HSE12 run on Ag3In4Sn [P3m1], Pb substituting for In (next to 3 Ag and 9 In), 1 in 16 (remark: doubtful) finished: average DOS within approximately ±0.4 eV of the Fermi level = 0.317 states/eV per atom
r2SCAN+D3(BJ) run on monoclinic Pt3TeSe4S [Cm] finished: average distance from S to its 3 nearest neighbors = 2.416 Å, average distance from Se to its 3 nearest neighbors = 2.523 Å
hybrid DFT (HSE06) run on tetragonal EuRh2Ge2(100) slab [I4/mmm], 8.2 Å film (remark: doubtful: it includes the strain energy of another functional's geometry) finished: surface energy = 1.44 J m-2
DFT (r2SCAN) run on rhombohedral Sn2Si6C7Ge [R3m], Ge(i) (q = 0) center, 48-atom cell, from the pure elements finished: defect formation enthalpy ΔH_f = 2.67 eV
DFT (r2SCAN) run on rhombohedral YScO2 [R-3m], Y(Sc) (q = 0) center, 28-atom cell, from the pure elements finished: defect formation enthalpy ΔH_f = 0.15 eV
r2SCAN+D3(BJ)-ATM run on In7GaSe8 [Cm] finished: electron band mass = 0.12 m_0
mBEEF run on tetragonal Ca2AlO4 [I4/mmm], Ca(i) (q = 0) center, 35-atom cell, from the pure elements (remark: doubtful: it includes the strain energy of another functional's geometry) finished: defect formation enthalpy ΔH_f = -3.31 eV
hybrid DFT (HSE06) run on tetragonal Sc4PdIn3(110) slab [P4/mmm], 9.3 Å film finished: electron work function = 3.76 eV
HISS run on orthorhombic GdLuO3(001) slab [Pnma], 8.4 Å film finished: total magnetic moment per atom = 1.40 μ_B/atom
DFT-PBEsol run on triclinic CdHg4SeS4 [P1] finished: ΔE_f = -0.26 eV atom⁻¹
TM run on cubic V7Rh [Im-3m], Ru(Rh) center, 1 in 4 (remark: doubtful: it includes the strain energy of another functional's geometry) finished: substitution energy = 0.03 eV
PET-OMat-S (machine-learned potential) run on monoclinic CoV2S4 [C2/m] finished: mean atomic volume = 14.4 Å³/atom
DFT (r2SCAN) run on trigonal MoN [P31c], Mg(Mo) center (site 1 of 2), 1 in 24 (remark: doubtful: a reported test of magnetic order or of stability may not show what is said of it) finished: substitution energy = -0.80 eV
r2SCAN+SOC run on monoclinic Ti5Ge [C2/m] finished: average DOS within approximately ±0.4 eV of the Fermi level = 1.131 states/eV per atom
WC run on baddeleyite-type TiO2 [P21/c] finished: theoretical largest energy gap near the Fermi level = 2.284 eV, theoretical HOMO-LUMO gap = 2.284 eV; vs experimental value: TiO2 (phase not stated): band gap = 3.0 eV (298 K)
hybrid DFT (HSE06) run on rhombohedral ZnSnO3 [R32], Sn(i) (q = 0) center, 40-atom cell finished: theoretical largest energy gap near the Fermi level = 1.542 eV, theoretical HOMO-LUMO gap = 1.458 eV; vs experimental value: undoped ZnSnO3 (R-3): band gap = 3.7 eV (powder, optical absorption)